diopside (calcium magnesium metasilicate) [C2/c, No. 15] by r2SCAN0, Reuss's bound, as under hydrostatic pressure → incompressibility 117 GPa; vs lab value: bulk modulus 114.6 GPa (Brillouin scattering)
rocksalt magnesium sulfide by r2SCAN → incompressibility 81 GPa; vs lab value: bulk modulus 78.9 GPa (powder, high-pressure equation of state)
cubic barium fluoride [Fm-3m, No. 225] by rVV10 → incompressibility 62 GPa; vs lab value: bulk modulus 57 GPa
scheelite-type barium tungstate by r2SCAN+D3 → incompressibility 66 GPa; vs lab value: bulk modulus 57 GPa
huntite-type YAB by revPBE+D3, Reuss's bound, as under hydrostatic pressure → incompressibility 185 GPa
hauerite (MnS2) [Pa-3] by revPBE → incompressibility 49 GPa; vs lab value: bulk modulus 76 GPa (hauerite, static compression)
hausmannite (manganese(II,III) oxide) by r2SCAN, under hydrostatic pressure → incompressibility 138 GPa; vs lab value: bulk modulus 134 GPa (tetragonal spinel, powder, high-pressure XRD)
ScAlO3 perovskite [Pnma] by rev-vdW-DF2 → incompressibility 215 GPa; vs lab value: bulk modulus 218 GPa (isothermal equation of state from diffraction to 5.2 GPa)
α-magnesium by HSE06+D3 → incompressibility 43 GPa; vs lab value: bulk modulus 36 GPa (hcp)
hexagonal osmium [P6_3/mmc, No. 194] by PBE+D3 → incompressibility 422 GPa; vs lab value: bulk modulus 418 GPa (hcp)
zincblende copper(I) bromide by r2SCANh → incompressibility 48 GPa; vs lab value: bulk modulus 38.7 GPa
huntite-type gadolinium iron borate by PBE → incompressibility 156 GPa
monoclinic arsenic telluride by vdW-DF2 → incompressibility 18 GPa; vs lab value: bulk modulus 24 GPa (powder, high-pressure X-ray diffraction)
scheelite YLF by r2SCAN+D3 → incompressibility 90 GPa; vs lab value: bulk modulus 81 GPa (Voigt average of ultrasonic elastic constants)
C15 TaV2 [Fd-3m, No. 227] by LDA → incompressibility 223 GPa; vs lab value: bulk modulus 200 GPa (C15, at low temperatures)
orthorhombic sodium nitrite [Imm2, No. 44] by optB86b-vdW, Reuss's bound, as under hydrostatic pressure → incompressibility 27 GPa; vs lab value: bulk modulus 21.9 GPa (single crystal, diamond-anvil single-crystal XRD)
fcc copper by r2SCANh → incompressibility 155 GPa; vs lab value: bulk modulus 142 GPa (0 K)
tetragonal zircon bismuth vanadate by revTPSS, Reuss's bound, as under hydrostatic pressure → incompressibility 113 GPa; vs lab value: BiVO4 (C2/c): bulk modulus 150 GPa
rock-salt ZrN [Fm-3m] by LAK → incompressibility 250 GPa; vs lab value: bulk modulus 248 GPa
dimorphite (tetraarsenic trisulfide) [Pnma, No. 62] by rev-vdW-DF2 → incompressibility 10 GPa; vs lab value: bulk modulus 17 GPa (dimorphite, isothermal, static compression)
forsterite (Mg2SiO4) [Pnma] by r2SCAN → incompressibility 134 GPa; vs lab value: bulk modulus 128 GPa (forsterite, ultrasonic)
fluorite cadmium fluoride [Fm-3m, No. 225] by MS2 → incompressibility 109 GPa; vs lab value: bulk modulus 105.4 GPa (fluorite, 295 K, adiabatic, ultrasonic pulse)
dwornikite (NiSO4·H2O) by HSEsol → incompressibility 71 GPa; vs lab value: bulk modulus 60 GPa (monoclinic kieserite type (alpha), high-pressure crystallography)
Rb2CuCl4 [Cmce] by PBE → incompressibility 13 GPa